{"formula": "ZrSn2Se6", "sg": "P-3m1", "case": "P substituting for Se (site 3 of 3), 1 in 24", "xc": "rVV10", "substitution energy [eV]": 1.6}
{"formula": "MoPt6Pd", "sg": "P4/mmm", "case": "Au_{Pt} defect (next to 4 Pd and 8 Pt), 1 in 24", "xc": "PET-MAD-S 1.6 (machine-learned potential)", "substitution energy [eV]": 0.3}
{"formula": "Mg4Co", "sg": "C2/c", "xc": "MACE-MPA-0 (machine-learned potential)", "volume [Å³/atom]": 20}
{"formula": "VZn3Ga3", "sg": "R-3m", "case": "Al_{Zn} defect, 1 in 12", "xc": "DFT (PBEsol)", "substitution energy [eV]": 0.1}
{"formula": "Ta3NbCo12", "sg": "P-6m2", "case": "neutral v_{Ta} defect (site 1 of 2), 48-atom cell", "xc": "DFT (r2SCAN)", "density of states within about 0.4 eV of the Fermi level [states/eV per atom]": 0.696, "spin polarisation near the Fermi level [%]": -54.82, "net spin moment of the cell [μB]": 29.22, "largest spin moment on one atom [μB]": 1.520}
{"formula": "Nb3S4", "sg": "P6_3/m", "case": "F_{S} defect (6-fold site), 1 in 16", "xc": "HSEsol", "density of states within about 0.4 eV of the Fermi level [states/eV per atom]": 0.287}
{"formula": "Y4InSe3", "sg": "I4/mmm", "xc": "PET-OMat-S (machine-learned potential)", "lowest optical phonon at the zone centre (negative if imaginary) [cm⁻¹]": 67.47}
{"formula": "FeBi2", "sg": "I4/mcm", "xc": "DFT (r2SCAN)", "density of states within about 0.4 eV of the Fermi level [states/eV per atom]": 0.676, "spin polarisation near the Fermi level [%]": -48.35, "largest spin moment on one atom [μB]": 2.835}
{"formula": "TiNbSi2As2", "sg": "P4mm", "case": "Mn_{Ti} defect, 1 in 4", "xc": "AM05", "density of states within about 0.4 eV of the Fermi level [states/eV per atom]": 0.341, "spin polarisation near the Fermi level [%]": 7.47, "net spin moment of the cell [μB]": 1.361, "largest spin moment on one atom [μB]": 1.697}
{"formula": "Ba2Pt4Ga3Sb", "sg": "C222", "case": "Pd substituting for Pt (site 1 of 3), 1 in 12", "xc": "DFT (PBEsol)", "substitution energy [eV]": 0.1}
{"formula": "PdNi4", "sg": "C2/m", "case": "(100) surface, 7.2 Å film", "xc": "DFT (PBEsol)", "surface energy [J/m2]": 2.3}
{"formula": "Pb3SnS3Se", "sg": "R3m", "case": "(11-20) surface, 4.2 Å film", "xc": "DFT (PBEsol)", "electron affinity [eV]": 3.3}
{"formula": "CaYO4", "sg": "Cm", "xc": "hybrid DFT (HSE06)", "remark": "doubtful: it includes the strain energy of another functional's geometry", "formation energy [eV/atom]": -2.3}
{"formula": "β-B3Si", "case": "Bi_{Si} defect (site 1 of 2), 1 in 16", "xc": "r2SCAN+D3(BJ)", "calculated widest gap near the Fermi level [eV]": 1.364, "calculated gap between filled and empty levels [eV]": 0.000, "measured": "undoped B3Si (Imma): band gap 2.0 eV (diffuse reflectance)"}
{"formula": "FePtPdNi", "sg": "R3m", "case": "(11-20) surface, 5.3 Å film", "xc": "hybrid DFT (HSE06)", "magnetic moment [μB/atom]": 1.2}
{"formula": "Li6Ac2AsP3", "sg": "Cm", "xc": "DFT (PBEsol)", "formation energy [eV/atom]": -1.0}
{"formula": "CaNiPd3Ga6", "sg": "P-6m2", "xc": "PBEsol+DMFT", "largest lasting moment of a d shell in the paramagnet [μB]": 0.027, "largest instantaneous moment of a d shell [μB]": 0.960, "mass enhancement of the quasiparticles": 1.024}
{"formula": "Zr2Ti2CrN5", "sg": "I4/mmm", "case": "neutral v_{N} defect (next to 1 Cr, 1 Ti and 4 Zr), 50-atom cell", "xc": "r2SCAN+rVV10", "density of states within about 0.4 eV of the Fermi level [states/eV per atom]": 0.366, "spin polarisation near the Fermi level [%]": 5.41, "net spin moment of the cell [μB]": 14.73, "largest spin moment on one atom [μB]": 2.819}
{"formula": "Na2CuAs", "sg": "Cmcm", "xc": "PET-MAD-S 1.6 (machine-learned potential)", "volume [Å³/atom]": 21}
{"formula": "BiGaSnTe", "sg": "R3m", "case": "neutral v_{Bi} defect, 28-atom cell", "xc": "r2SCAN+D3(BJ)", "mean outward shift of the defect site's first shell of neighbours [Å]": -0.527, "largest shift of a host atom [Å]": 0.600}
{"formula": "Ba2RhAgN", "sg": "P4/mmm", "xc": "DFT (r2SCAN)", "elastic constant C33 [GPa]": 237.9, "elastic constant C44 [GPa]": 18.31, "Poisson's ratio (Hill average)": 0.297, "longitudinal speed of sound in a polycrystal [km/s]": 3.871, "transverse speed of sound in a polycrystal [km/s]": 2.081, "elastic Debye temperature [K]": 235.5}
{"formula": "Nb3Mo5CN7", "sg": "Pm", "case": "neutral C_{N} defect (site 3 of 7), 32-atom cell", "xc": "r2SCAN+D3(BJ)-ATM", "density of states within about 0.4 eV of the Fermi level [states/eV per atom]": 0.283}
{"formula": "Rh21NiPt2", "sg": "Immm", "xc": "PET-OMat-S (machine-learned potential)", "transverse speed of sound in a polycrystal [km/s]": 3.233, "elastic Debye temperature [K]": 443.6}
{"formula": "Sr3La3ScSe8", "sg": "R-3m", "case": "neutral v_{Se} defect (5-fold site), 30-atom cell", "xc": "DFT (r2SCAN)", "density of states within about 0.4 eV of the Fermi level [states/eV per atom]": 0.457}